crystal & symmetry & system & method & result & expt. \\
\hline
cubic CaLa₂O₄ & Fd3̄m & in the CaLu₂O₄ lattice & hybrid DFT (HSE06) & calculated smallest valence-to-conduction band gap at the same k-point 5.014 eV & - \\
monoclinic C₁₀H₄N₂S₂ & P2₁/c & (010) in-plane biaxial strain of +3%, no out-of-plane cell relaxation & DD-r2SCANH & calculated smallest valence-to-conduction band gap at the same k-point 3.971 eV & - \\
monoclinic Ba₂Bi₂O₇ & C2/m & (010) in-plane biaxial strain of -3.6% & GW (G0W0 from r2SCAN) & calculated smallest valence-to-conduction band gap at the same k-point 3.181 eV & - \\
Rh4Sb4SeS3 & R3 & +3% biaxial strain in the (0001) plane, other dimensions held & DFT (r2SCAN) & calculated smallest valence-to-conduction band gap at the same k-point 1.300 eV & - \\
LaAgO2 & P63/mmc & - & hybrid DFT (HSE06) & calculated smallest valence-to-conduction band gap at the same k-point 4.253 eV & - \\
ScSeCl & Pmmn & - & DFT-LDA & calculated smallest valence-to-conduction band gap at the same k-point 1.290 eV & - \\
monoclinic C₂₂H₁₂S₂ & P2₁ & under 4 GPa & rMS-RPBEl & calculated smallest valence-to-conduction band gap at the same k-point 1.425 eV & - \\
orthorhombic Rb₂Ag₂ZrSe₄ & C222 & under 2 GPa & hybrid DFT (HSE06) & calculated smallest valence-to-conduction band gap at the same k-point 2.897 eV; median photon energy of the optical transitions 6.238 eV & - \\
monoclinic Cu₂ZnGeS₂Te₂ & C2 & - & MGGAC & calculated smallest valence-to-conduction band gap at the same k-point 0.836 eV & - \\
černýite (Cu₂CdSnS₄) & - & -1% [110] uniaxial strain & SCAN & calculated smallest valence-to-conduction band gap at the same k-point 0.295 eV & unstrained Cu2CdSnS4 (stannite, I-42m): band gap = 1.29 eV (direct) \\
monoclinic Al₃GaSe₆ & Cm & (001) in-plane biaxial strain of +1.5% & HSEsol & calculated smallest valence-to-conduction band gap at the same k-point 2.995 eV & - \\
CaInAlSe4 & I-4 & +1% biaxial strain in the (100) plane & B3PW91 & calculated smallest valence-to-conduction band gap at the same k-point 3.650 eV & - \\
triclinic C₆H₁₂N₂S₄ & P1̄ & under 1 GPa & DFT-LDA & calculated smallest valence-to-conduction band gap at the same k-point 0.414 eV & - \\
monoclinic ZnWO₄ & P2/c & (010) in-plane biaxial strain of +2% & hybrid DFT (HSE06) & calculated smallest valence-to-conduction band gap at the same k-point 4.513 eV; strain-induced change in total energy 6.833 meV per atom; average in-plane stress (σ_xx + σ_yy)/2 (tensile > 0) 5.119 GPa & - \\
wurtzite-stannite Cu₂ZnGeS₄ & Pmn2₁ & +0.8% [010] uniaxial strain & hybrid DFT (HSE06) & calculated smallest valence-to-conduction band gap at the same k-point 1.839 eV & unstrained Cu2ZnGeS4 (Pmn21): smallest direct gap = 2.38 eV (300 K, electrolyte electroreflectance) \\
trirutile ZnTa₂O₆ & - & (100) in-plane biaxial strain of +0.5% & B3PW91 & calculated smallest valence-to-conduction band gap at the same k-point 4.702 eV; median photon energy of the optical transitions 9.026 eV & unstrained ZnTa2O6 (Pbcn): band gap = 4.36 eV \\
orthorhombic Al₈Sb₇As & Fmm2 & - & RS-DDH & calculated smallest valence-to-conduction band gap at the same k-point 1.569 eV & - \\
monoclinic Ba₂LaTaO₆ & C2/m & +1% [100] uniaxial strain & hybrid DFT (HSE06) & calculated smallest valence-to-conduction band gap at the same k-point 5.160 eV & - \\
monoclinic CaGa₄O₇ & C2/c & - & DD-r2SCANH & calculated smallest valence-to-conduction band gap at the same k-point 5.924 eV & - \\
Cs2HfI3Cl3 & Fmm2 & - & GW (G0W0 from HSE06) & calculated smallest valence-to-conduction band gap at the same k-point 4.859 eV & - \\
monoclinic As₄Se₂S₃ & C2/c & -2.4% [100] uniaxial strain & MGGAC & calculated smallest valence-to-conduction band gap at the same k-point 1.408 eV & - \\
monoclinic Zn₆SSeTe₄ & Cm & - & DFT (r2SCAN) & calculated smallest valence-to-conduction band gap at the same k-point 1.679 eV & - \\
Ga2TeSe & P-6m2 & - & HSEsol & calculated smallest valence-to-conduction band gap at the same k-point 0.878 eV & GaTe0.5Se0.5 (alloy, monoclinic, C2/m): band gap = 1.8 eV (nanostructure, photoluminescence) \\
tetragonal PdN₂F₁₄ & I4/m & (001) in-plane biaxial strain of +3% & HSE06+D3 & calculated smallest valence-to-conduction band gap at the same k-point 4.732 eV; strain-induced change in total energy 0.720 meV per atom; average in-plane stress (σ_xx + σ_yy)/2 (tensile > 0) 0.610 GPa & - \\
monoclinic RbNaCu₄Cl₄I₂ & Pm & - & DSH & calculated smallest valence-to-conduction band gap at the same k-point 5.056 eV & - \\
orthorhombic C₄H₁₀N₂O₄ & P2₁2₁2₁ & (001) in-plane biaxial strain of -1% & HSE06+D3 & calculated smallest valence-to-conduction band gap at the same k-point 6.723 eV; hole effective mass (harmonic mean over directions) 4.734 m₀ & unstrained C4H10N2O4 (P212121): optical gap = 5.1 eV (single crystal, UV-vis absorbance and diffuse reflectance edge) \\
B2 MgO & - & under 16 GPa & DFT (PBEsol) & calculated smallest valence-to-conduction band gap at the same k-point 4.457 eV & MgO (Fm-3m) at ambient pressure: band gap = 7.8 eV (direct) \\
Hf3ZrO8 & P-4m2 & -3% biaxial strain in the (001) plane & GW (G0W0 from PBE) & calculated smallest valence-to-conduction band gap at the same k-point 6.170 eV & - \\
rhombohedral K₅AgAs₂ & R3̄m & - & hybrid DFT (HSE06) & calculated smallest valence-to-conduction band gap at the same k-point 1.385 eV & - \\
tetragonal Ba₆SiGeO₂ & I4̄2m & -3% [110] uniaxial strain & mBEEF & calculated smallest valence-to-conduction band gap at the same k-point 0.298 eV & - \\
monoclinic KLiMg₃O₄ & Cm & - & GW (G0W0 from r2SCAN) & calculated smallest valence-to-conduction band gap at the same k-point 5.967 eV & - \\
InAlPAs & Pmm2 & at 3 GPa & HSE06@PBE & calculated smallest valence-to-conduction band gap at the same k-point 2.066 eV & - \\